Simulation summary

With DFT-PBE, we obtain for aluminum antimonide (ε_biax = -2.4% in the (001) plane) (remark: without LO-TO splitting) an ω_max(Γ) of 316 cm^-1. Experimentally, unstrained AlSb (F-43m) has a highest zone-centre phonon of 319 cm⁻¹ (infrared reststrahlen reflectivity).
Calculations on a nanosheet of As4 Br1 Cl1 I2 Se4 (uniaxial strain ε_xx = +0.75%, x ∥ shortest lattice vector) with DFT-PBE yield an ionization potential of 5.3 eV.
With DFT-PBEsol, we obtain for Sr2ZrRuO6 (I4/m) (+1.6% uniaxial strain along [001]) a magnetic moment per atom of 0.2 μ_B/atom.
Calculations on Al1 P1 Se4 (I222, No. 23) with SevenNet-0 (machine-learned potential) (remark: doubtful: it includes the strain energy of another functional's geometry) yield an E_form of -0.4 eV per atom.
With DFT-r2SCAN, we obtain for WIrO4 (P-421m) a calculated energy gap of 0.0 eV.
Calculations on As1 Ga1 Mg3 (Pm-3m, No. 221) with DFT-PBEsol yield an E_form of 0.1 eV per atom.
With GFN1-xTB (tight binding), we obtain for Al4 As2 P1 Sb1 (Pm, No. 6) (ε_biax = -0.75% in the (010) plane) an average volume per atom of 22 Å3/atom.
Calculations on a nanosheet of Ge1 S4 Sb2 (under an in-plane biaxial strain of -0.5%) with DFT-PBEsol (remark: doubtful) yield an E_vac − E_CBM of 4.9 eV.
With r²SCAN+D3(BJ)-ATM, we obtain for La1 Lu1 O6 Sc2 (R3, No. 146) a calculated energy gap of 4.9 eV.
With DFT (LDA), we obtain for PtFe3 (P4/mmm) (on the lattice of MnFe3) a mean density of states in a window of roughly ±0.2 eV centred on E_F of 1.297 states/eV per atom, an avg. Fermi velocity v_F of 2.537 10⁵ m/s, an electron spin polarization in an energy window around E_F of -33.69 % and a largest single-site spin moment (m_max) of 2.382 μ_B. In experiments on unstrained PtFe3 (Cu3Au type, Pm-3m), the ordered moment is 2.7 μB (for Fe, 4.2 K, atomically ordered).
With EAM (force field), we obtain for NiAgCu2 (P2) (+4.5% biaxial strain in the (001) plane) a strain energy of 24.64 meV atom⁻¹ and a mean biaxial stress (tension positive) of 5.898 GPa.
With DFT-PBE, we obtain for Cr1 O6 Re1 (P4/mmm, No. 123) (under an applied pressure of 2.5 GPa) an a of 3.694 Å, a lattice parameter c of 7.372 Å, a D_calc of 5.517 g/cm^3, a mean distance to the closest neighbouring atom of 1.842 Å, a shortest center-to-vertex distance in the Cr coordination polyhedron of 1.847 Å and a first-shell Cr bond distance (max.) of 1.852 Å.